Computed values

1. hafnium zirconate in P2<sub>1</sub>/c, monoclinic: PBE0@PBE calculated smallest direct gap 6.370 eV
2. Mg1 O2 Zn1 in R-3m, rhombohedral, -1.5% isotropic strain within the (0001) plane: DFT (PBE) calculated smallest direct gap 2.849 eV [expt.: Mg1 O2 Zn1 (alloy, P63mc): band gap 4.5 eV (film)]